First-principles data

crystal  symmetry  case  theory  net magnetization [μ_B/atom]  expt.
cubic MoRb4S4  P-43m  -  optB88-vdW  0.22  -
cubic TaFePb2O6  Fm-3m  antiferromagnetic order between adjacent (001) planes  PBEsol  0.00  -
monoclinic ZnMnPI  Cm  +1.5% (010) biaxial strain  PBE  0.00  -
rhombohedral FeBiO3  -  uniaxial strain ε = -2% along [0001]  PBE+U  0.00  FeBiO3 (perovskite): saturation moment per atom = 0.01 μB (in a saturating field, 5 K, weak ferromagnetism of canted antiferromagnet, epitaxial film, SQUID magnetometry)
MnFePt2  I-4m2  -  r2SCAN+rVV10  0.15  -
NiPtF6  R-3  -  LDA+U  0.25  saturation moment per atom = 0.136 μB (LiSbF6 type, 4.2 K, magnetization vs 1/H)
tetragonal PtFe2Ru  P4/mmm  -  r2SCAN  0.00  -
CoO  I-4m2  +3.6% shear strain between [110] and [001]  PBEsol+U  0.00  -
tetragonal Al2FeMn  P4/mmm  uniaxial strain ε = -1% along [100]  PBE  0.62  unstrained Al2FeMn (alloy, Pm-3m): saturation moment per atom = 0.4725 μB (5 K, vibrating sample magnetometry)
rhombohedral SbFeO3  R3m  uniaxial strain ε = +0.75% along [0001]  PBE  0.00  -
alabandite (MnS)  -  lattice parameters set to MnSe values  PBEsol  2.23  -
orthorhombic Co2Fe2Mn  Fmmm  -2% (001) biaxial strain  PBEsol  1.74  -
trigonal VCrBa2S6  P-3m1  lattice parameters set to Ba2TiVS6 values  PBEsol  0.25  -
tetragonal MnRbTe2  I-4m2  biaxially strained by +3% in the (001) plane, cell otherwise fixed  PBEsol  1.00  -
Ti2NbVO8  Pmmm  -  PBE  0.14  -
trigonal AgCo  P3m1  -  PBEsol  0.83  -